Calculated properties

| Compound | Symmetry | System | Functional | Remark | Result | expt. |
|---|---|---|---|---|---|---|
| Ba3TaTi2O9 | P4/mmm | +3% uniaxial strain along [110], other dimensions held | PBE | - | ⟨d_NN⟩ 2.187 angstrom; min. Ti–1NN distance 1.970 angstrom; longest center-to-vertex distance in the Ti coordination polyhedron 2.176 angstrom | - |
| γ-AlTi | P4/mmm, tetragonal | +2.4% biaxial strain in the (100) plane | PBEsol | without LO-TO splitting | ω_max(Γ) 285 cm^-1 | - |
| HfO₄Si | I4̄m2, tetragonal | - | PBE | - | volume per atom 11 Å^3/atom | HfO4Si (I41/amd): volume = 10.73 Å³/atom (diffraction) |
| BrGeN | - | ultrathin sheet, on the lattice of SnNBr | PBE | - | calculated VBM–CBM gap 0.8 eV | - |
| PbSi | P63mc | - | PBE | - | calculated density 6.320 g/cm³; ⟨d_NN⟩ 2.714 angstrom; lattice parameter along the a axis 4.431 angstrom; unit cell dimension c 7.271 angstrom; shortest interatomic distance involving Pb 2.714 angstrom | - |
| ZrMoN2 | P-6m2 | +1.5% biaxial strain in the (0001) plane | r2SCAN | - | electronic DOS in a window of about ±0.2 eV centered on the Fermi energy 0.206 states/eV per atom; Fermi-surface average of v_F 2.277 10⁵ m/s | - |
| A15 IrTi₃ | - | -1.6% uniaxial strain along [111] | PBE | - | wavenumber of the lowest-lying optical phonon at the Brillouin zone centre (negative if imaginary) 110.1 cm^-1 | - |
| TaNbIr2 | P4/mmm | -1.6% biaxial strain in the (001) plane | PBEsol | - | lattice parameter along the a axis 2.802 angstrom; unit cell dimension c 7.815 angstrom; calculated density 17.82 g/cm³; ⟨d_NN⟩ 2.780 angstrom; min. Ta–1NN distance 2.777 angstrom; longest center-to-vertex distance in the Ta coordination polyhedron 2.802 angstrom | - |
| Li₂NbO₆Ta | R3, rhombohedral | +1.6% biaxial strain in the (0001) plane | r2SCAN | - | volume per atom 11 Å^3/atom | - |
| As₃GaIn₂ | P3m1, trigonal | - | r2SCAN | doubtful: it includes the strain energy of another functional's geometry | E_f -0.4 eV atom⁻¹ | - |
| O₆Pb₂SnTi | P4/mmm, tetragonal | - | SevenNet-l3i5+D3(BJ) (machine-learned potential) | - | stiffness matrix element C44 79.30 GPa | - |
| rock-salt CdS | - | - | PBEsol | - | bulk modulus B_0 84 GPa | CdS (P63mc): bulk modulus = 59 GPa |
| Mg₄SSeTe₂ | Pm, monoclinic | at 0.5 GPa | PBE | doubtful | harmonic average of the effective mass of holes over crystal directions 0.485 m_0 | - |
| Fe2Pt3Ni3 | P4mm | +1% uniaxial strain along [001] | revTPSS | - | total magnetic moment per atom 1.2 μ_B/atom | - |
| Ca5NiCu4 | P21/m | - | PBE | - | largest on-site spin moment 0.010 μB | - |
| La₂S₂Te | P3̄m1, trigonal | - | PBE | - | wavenumber of the lowest-lying optical phonon at the Brillouin zone centre (negative if imaginary) 73.72 cm^-1 | - |
| Cs2Mn3TiF12 | R-3m | - | PBE+U | - | total magnetic moment per atom 0.3 μ_B/atom | - |
| CN₄Zr₅ | C2/m, monoclinic | - | MACE-MPA-0 (machine-learned potential) | - | wavenumber of the lowest-lying optical phonon at the Brillouin zone centre (negative if imaginary) 129.0 cm^-1 | - |
| LuNi5 | P6/mmm | +3.38% shear strain between [0001] and [11-20] | RPBE | - | total magnetic moment per atom 0.3 μ_B/atom | - |
| HfZr3O8 | Amm2 | +3% biaxial strain in the (001) plane, other dimensions held | HSE06@PBE | - | calculated VBM–CBM gap 5.7 eV | - |
| BiGe₂SbSe₅ | R3m, rhombohedral | - | AM05 | doubtful: the gap is so narrow that the bands may be crossed or inverted | calculated direct band gap 0.210 eV | - |
| Sn | Pm3̄m, cubic | at 8 GPa | optB86b-vdW | - | electronic DOS in a window of about ±0.2 eV centered on the Fermi energy 0.508 states/eV per atom; Fermi-surface average of v_F 13.74 10⁵ m/s | - |
| Li₅O₅Ta | C2/m, monoclinic | +1.6% uniaxial strain along [100], other dimensions held | HSE06 | - | calculated VBM–CBM gap 5.2 eV | - |
| Pb3SO6 | P21/m | - | PBEsol | doubtful: it includes the strain energy of another functional's geometry | E_f -1.4 eV atom⁻¹ | formation enthalpy = -334.4 kcal/mol (298 K) |